SiS₂ (P4₂/nmc), isolated sheet, 2 layers / r2SCAN+D3(BJ) / ionisation energy: 5.85 eV
MoGeSi (I4mm), (110) facet, 11.5 Å film / PW91 (remark: doubtful: it includes the strain energy of another functional's geometry) / surface energy: 1.85 J m⁻²
Ga2CS (R3m), (11-20) surface, 5.3 Å film / DFT-PBEsol / mean NN distance: 2.057 Å / film thickness measured between the outermost atomic centers: 3.876 Å / shortest interatomic distance: 1.926 Å
Zr₂SrBaO₆ (Amm2) / MACE-MPA-0 (machine-learned potential) / compression modulus: 136 GPa
BiSnSbTe₄ (R3m), isolated sheet, 2 layers / rev-vdW-DF2 / directional harmonic mean hole mass ⟨1/mh*⟩⁻¹: 0.369 mₑ
ordered Mg₀.₅Cd₀.₅Se (P6₃mc), (101̄0) facet, 11.2 Å film / HSE06@PBE / ionisation energy: 6.35 eV
YCN (C2/m), (010) facet, 9.3 Å film / rev-vdW-DF2 / ionisation energy: 3.16 eV
ordered W₀.₅Mo₀.₅Ru₃ (P6̄m2), Ag_Ru center (site 1 of 2), 8.33% Ag / DFT-PBEsol / N(E) within ~0.4 eV of EF: 0.825 states/eV per atom
ordered Mg₀.₅Zn₀.₅F₂ (P4̄2₁m), (100) facet, 7.1 Å film / DFT-PBE / mean NN distance: 1.977 Å / film thickness measured between the outermost atomic centers: 6.810 Å / shortest interatomic distance: 1.938 Å
ordered SnS₀.₅Se₀.₅ (Pmn2₁), Br_S center, 1 in 8 / r2SCAN+rVV10 / a-axis lattice constant: 4.031 Å / lattice parameter b: 11.49 Å / unit cell dimension c: 4.519 Å / average bond length at the dopant site (3 nearest neighbors): 3.015 Å / ΔV_atom/V_atom: 0.622 %
Sb₄SSe₂Te₃, neutral Te_Se center (6-fold site) in a sheet, 20-atom cell / DFT-PBEsol / theoretical widest band gap in the vicinity of the Fermi level: 0.731 eV / theoretical occupied-unoccupied gap: 0.731 eV
CuAu₆ (R3̄m) / DFT-PBE / N(E) within ~0.4 eV of EF: 0.293 states/eV per atom
Pd₆GeSi₂ (P31m) / DFT-r2SCAN / N(E) within ~0.4 eV of EF: 0.207 states/eV per atom
Al₂Ga₃AsSb₄ (Imm2), (100) facet, 8.6 Å film / DFT-PBEsol / surface energy: 0.60 J m⁻²
4H-SiC (P63mc), (10-10) surface, 8.1 Å film, hydrogen-capped / HSE06@PBE / theoretical energy gap: 3.77 eV; vs observed: bulk SiC (4H, P63mc): band gap = 3.3 eV
Nb2WMo (Pmm2) / DFT-PBE / a-axis lattice constant: 3.228 Å / lattice parameter b: 4.566 Å / unit cell dimension c: 9.168 Å
hexagonal Ag₂O (P3̄m1), Hg_Ag center, 1 in 18 / r2SCAN+D3(BJ) (remark: doubtful: it includes the strain energy of another functional's geometry) / substitution energy E_sub: -0.49 eV
cubic SnBaO₃ (Pm3̄m) / SevenNet-l3i5 (machine-learned potential) / ω_max(Γ) of the simulation cell: 687.8 1/cm
In3GaTe4 (I422) / DFT-PBEsol / formation energy from the elements: -0.21 eV/atom
In2GaAs3 (I-4m2), (100) surface, 6.2 Å film / rev-vdW-DF2 / ionisation energy: 4.97 eV
InAlO₃ (R3c) / MS2 / theoretical energy gap: 2.72 eV
NbC (P63/mmc), (10-10) surface, 12.8 Å film / DFT-PBEsol / E_vac − EF: 3.93 eV; vs observed: NbC (Fm-3m): work function = 3.8 eV
B2 PdCu (Pm-3m), (110) surface, 10.7 Å film / WC / theoretical energy gap: 0.00 eV; vs observed: bulk PdCu (Pm-3m): band gap = 0 eV (metallic, no gap)
PdCo₃Si₄ (R3), neutral Pd_Si center (next to 6 Co, 1 Pd and 6 Si), 32-atom cell / DFT (LDA) (remark: doubtful: the average over energy may be far from the value at the Fermi level itself, and can even change the other way) / N(E) within ~0.4 eV of EF: 0.368 states/eV per atom